Simulation summary

Calculations on WZ gallium arsenide ((0001) plane strained biaxially by +0.75%) with PBEsol yield a calculated smallest direct gap of 0.332 eV. Measurements on unstrained GaAs (F-43m) find a band gap of 1.4 eV (300 K). Calculations on Cu2SiP2Cl2 (Fmm2) with WC (remark: doubtful) yield a mean electron mass of 0.40 electron masses. With mBJ, we obtain for ordered Cd₀.₂Zn₀.₈S (I4̄m2) a mean electron mass of 0.28 electron masses. Calculations on potassium hexachlorotungstate(IV) (K₂WCl₆) (Fm3̄m) (1 GPa) with r2SCAN yield a volume of 24.9 Å³ per atom. With r2SCAN, we obtain for the cobalt platinum nickel germanide Co₂PtNiGe₈ (C2/m) ((001)-plane biaxial strain: +1.6%, cell clamped out of plane) a mean distance to the nearest neighbour of 2.457 Å, a shortest distance from Pt to its first shell of neighbours of 2.583 Å and a longest distance from Pt to its first shell of neighbours of 2.643 Å. Calculations on layered Li₂MnO₃ (C2/m) (ε_[010] = +0.8%, uniaxial) with LDA yield a net moment of 0.00 μB per atom. Calculations on Ga₂B₂N₃As (Pmm2) with rVV10 yield a hole mass (harmonic mean over directions) of 1.511 m_e. With PBE, we obtain for Cs₄MnAs₂Cl₁₂ (R3̄m) (ε_[11̄00] = -1.5%, uniaxial) a largest spin moment on one atom of 4.652 μB. Calculations on the ruthenium iron carbide RuFe₃C₄ (R3) ((112̄0) plane strained biaxially by -2.25%) with PBEsol yield a calculated smallest direct gap of 0.415 eV. Calculations on DyFe₃BC₂ (P6₃mc) with PBE yield an energy of formation of -0.05 eV per atom. With PET-OMat-S (machine-learned potential), we obtain for ordered Si₀.₅Ge₀.₅ (R3̄m) a lowest optical phonon at the zone centre (negative if imaginary) of 81.56 cm⁻¹. With PBEsol, we obtain for La₄ZrSi₂O₁₂ (R3̄) ((0001) plane strained biaxially by -0.8%) a volume of 11.5 Å³ per atom. With PBEsol, we obtain for a two-dimensional structure of ordered InSe₀.₇₅S₀.₂₅ (in-plane εxx = εyy = +2.4%) (remark: doubtful) an ionization potential of 5.83 eV. Calculations on CoNi₃GeSi₃ (Pm) (constrained to the CoPt₃GeSi₃ lattice) with PBEsol yield a density of states within about 0.2 eV of the Fermi level of 0.390 states/eV per atom. Calculations on a two-dimensional structure of MoSTe (εxx = +2%, other strain components zero, x ∥ shortest lattice vector) with PBE yield an energy relative to the unstrained cell of 3.864 meV/atom and a uniaxial stress, positive in tension of 1.905 N/m. Calculations on Al2PSb (P-4m2) (+2.4% uniaxial strain along [100]) with PBE+D3 yield an energy relative to the unstrained cell of 4.126 meV/atom and a uniaxial stress, positive in tension of 2.225 GPa. Calculations on the potassium lanthanum tin oxide KLaSn₂O₆ (P4/mmm) ((110) plane strained biaxially by +1%) with PBE yield a mean electron mass of 0.19 electron masses. With vdW-DF, we obtain for the cadmium mercury zinc sulfide CdHgZn₂S₄ (Cm) an energy of formation of -0.70 eV per atom. With PET-MAD-S 1.6 (machine-learned potential), we obtain for the scandium tantalum indium carbide ScTaInC (P6̄m2) (P6̄m2 site ordering, fraction of unlike pairs = 33%) a volume of 16.6 Å³ per atom. Calculations on CoAl7 (P2/m) with PBEsol yield a volume of 14.8 Å³ per atom. With PBEsol, we obtain for PbZrO3 (Amm2) (-1.5% biaxial strain in the (100) plane) a lattice constant a of 4.159 Å, a lattice constant b of 5.773 Å, a lattice constant c of 5.907 Å, a density of 8.113 g/cm³, a mean distance to the nearest neighbour of 2.091 Å and a shortest distance from Pb to its first shell of neighbours of 2.357 Å. As measured, PbZrO3 (Amm2) has a = 4.134, b = 5.89, c = 5.897 Å (diffraction, on the paper's own axes). As measured, unstrained PbZrO3 (Pbam) has a density of 8.3 g/cm³. With PBE, we obtain for α-lithium aluminate (ε_[0001] = -0.5%, uniaxial) a mean transverse strain of 0.030 %. With HSEsol, we obtain for Na2Si2O5 (P4/mmm) a calculated smallest direct gap of 4.283 eV. Calculations on ordered Hf₀.₂Zr₀.₈O₂ (R3̄m) (20 GPa) with r2SCAN yield a calculated smallest direct gap of 4.494 eV. With r2SCAN+rVV10, we obtain for BiMnS3 (C2/m) (+2.25% biaxial strain in the (010) plane) a net moment of 0.00 μB per atom. Calculations on the La-Ni-Ga compound La₃Ni₂Ga₂ (Pbcm) with PBE yield a lattice constant a of 5.755 Å, a lattice constant b of 8.325 Å and a lattice constant c of 13.19 Å. With SevenNet-0 (machine-learned potential), we obtain for the lead aluminum hafnium oxide PbAl₂HfO₆ (R32) (remark: without LO-TO splitting) a top optical phonon of 780 cm⁻¹. Calculations on GeSnSeTe (P6̄m2) with rev-vdW-DF2 yield a volume of 34.0 Å³ per atom. With EAM (force field), we obtain for the Co-Pt-Al compound CoPt₃Al₆ (P3m1) a lowest optical phonon at the zone centre (negative if imaginary) of 36.28 cm⁻¹. With rev-vdW-DF2, we obtain for Sb2STe2 (Cm) (at 3 GPa) a calculated band gap of 0.00 eV. Calculations on KFeAsO₄ (P2₁2₁2₁) with PBE+U yield a lattice constant a of 5.264 Å, a lattice constant b of 8.583 Å and a lattice constant c of 10.36 Å. With PBEsol, we obtain for barium iron tantalate (Ba₂FeTaO₆) (P4/mmm) a net moment of 0.41 μB per atom.